First-principles data

LiScCl$_3$ (C2/c); DFT-r2SCAN; largest atomic moment 0.59 μB; magnetisation 0.00 T; lead of parallel spins over the best other order -4.2 meV per magnetic atom
NbB$_3$ (Cm); a learned potential, on a structure that the potential relaxed and DFT didn't; volume by a learned potential, on a structure that it relaxed and DFT didn't 8.75 Å³ per atom; formation energy by a learned potential, on a structure that it relaxed and DFT didn't -0.452 eV per atom; energy above rivals by a learned potential, on a structure that it relaxed and DFT didn't 122 meV per atom
LiScAs$_2$O$_7$ (C2); DFT-r2SCAN; density 3.80 g/cm³; energy above competing phases 0 meV/atom; cohesive energy 4.97 eV/atom
MgZrN$_2$ (P3m1); DFT-r2SCAN; shear modulus 74 GPa; Young's modulus 194 GPa
Ruddlesden-Popper Sr$_3$Mn$_2$O$_7$, ISPIN = 1; DFT-PBE; shear modulus 77 GPa; Young's modulus 198 GPa
MgF2·5H2O (C2/c); DD-r2SCANH; excess of the least direct gap over the band gap by DD-r2SCANH 0.06 eV
YAsOCl (P-3m1); DFT-HSE06; theoretical band gap 1.96 eV
PdBi (Cmc21); DFT-r2SCAN; theoretical band gap 0.00 eV; vs observed: band gap = 0 eV (orthorhombic, a metal, no gap)
Ra$_2$TiTcO$_6$ (Amm2); r2SCAN+rVV10; theoretical least direct gap 1.63 eV
caesium perchlorate (CsClO$_4$) (P4/nmm); DFT-r2SCAN; density 3.48 g/cm³; energy above competing phases 41 meV/atom; cohesive energy 2.95 eV/atom; vs observed: CsClO4 (Pnma): density = 3.327 g/cm³ (298 K)
CsCd$_2$Zn$_2$Sb$_3$ (P6$_3$/mmc); DFT-HSE06; theoretical least direct gap 0.67 eV
UTa$_4$C$_5$ (R$\bar{3}$m); DFT-r2SCAN; density 14.42 g/cm³; energy above competing phases -2 meV/atom; cohesive energy 8.19 eV/atom; states at Fermi level 0.46 per eV per atom
Cs$_2$SrF$_4$ (Cmce); DFT-PBEsol; net moment 0.00 μB/atom
CoO (P42/mmc); r2SCAN+U; net moment 0.00 μB/atom
Ag$_2$BaHg$_2$O$_4$ (P4/nbm); DFT-r2SCAN; volume 18.3 Å³/atom; vs observed: volume = 18.11 Å³/atom (diffraction)
LiSrLuTe$_3$ (Cmcm); r2SCAN+rVV10; energy of formation -1.62 eV/atom